DFT results

* BaTaNO2 [P4mm]: HSE06 (remark: doubtful: two programs disagree under PBEsol) theoretical minimum direct band gap 2.765 eV
* rhombohedral Al4BN5 [R3m]: HSE06 theoretical minimum direct band gap 5.110 eV, mh* (harmonic average over directions) 0.723 m_e
* hexagonal K2SeS [P63mc], +4.5% (0001) biaxial strain: revM06 theoretical minimum direct band gap 3.944 eV
* trigonal Mg2HgZn3Se6 [P3m1], lattice fixed to that of Mg2HgZn3S6: HSE06 theoretical minimum direct band gap 1.844 eV
* zinc-blende BP, uniaxial [001] strain of -2.4%: optB88-vdW theoretical minimum direct band gap 3.238 eV; vs experiment: BP (F-43m): smallest direct gap = 4.25 eV (film, photo- and electroreflectance)
* Ba6Se3TeS2 [C2/m], -3% biaxial strain in the (001) plane: PBEsol theoretical minimum direct band gap 1.486 eV
* LiScBr4 [P2/m]: r²SCAN theoretical minimum direct band gap 2.832 eV
* Ca2Ta2O7 [Fd-3m], at 2.5 GPa: HSE06 theoretical minimum direct band gap 3.798 eV
* orthorhombic MgSnPbTe3 [Imm2]: LDA (remark: doubtful: the gap is so narrow that the bands may be crossed or inverted) theoretical minimum direct band gap 0.881 eV
* trigonal Hf4ZrS6Se4 [P3m1]: r²SCAN+D3(BJ)-ATM theoretical minimum direct band gap 1.549 eV
* rhombohedral NaSe [R3m]: TASK theoretical minimum direct band gap 1.482 eV
* Ag2CdI4 [P-42m]: r²SCAN+D3(BJ)-ATM theoretical minimum direct band gap 2.199 eV